DFT results

Within DFT (LDA), Ge2N2O (I4/mmm) is found to have an atomic volume of 13 Å3/atom. Experimentally, Ge2N2O (Cmc21) has a volume of 13.68 Å³/atom (diffraction).
Within PBEsol+DMFT, orthorhombic SnNi$_2$Zr$_2$ (Cmmm, orthorhombic) is found to have a max. long-lived d moment (PM state) of 0.039 μ_B, a max. instantaneous d moment of 1.037 μ_B and a QP mass enhancement of 1.093.
triclinic GaLuRb$_2$Br$_5$Cl (P1, triclinic) was studied in DFT-r2SCAN (remark: doubtful: the cell is unstable against strain in DFT), where its isotropic shear modulus μ (Hill approximation) equals 5.85 GPa, its Young's modulus (Voigt–Reuss–Hill average) equals 15.78 GPa, its Voigt-Reuss-Hill Poisson ratio ν$_{VRH}$ equals 0.350, its longitudinal wave speed c$_L$ in a polycrystal equals 2.512 km/s, its shear sound speed (polycrystalline) equals 1.207 km/s and its elastic Debye temperature θ$_D$ equals 123.3 K.
hexagonal W$_3$RuCN$_3$ (P$\bar{6}$m2, hexagonal) (on the lattice of NbW3CN3) was studied in DFT-r2SCAN, where its mean nearest-neighbour distance equals 2.181 Å and its ⟨d$_{NN}$⟩ (Ru site, 6-fold coordination) equals 2.257 Å.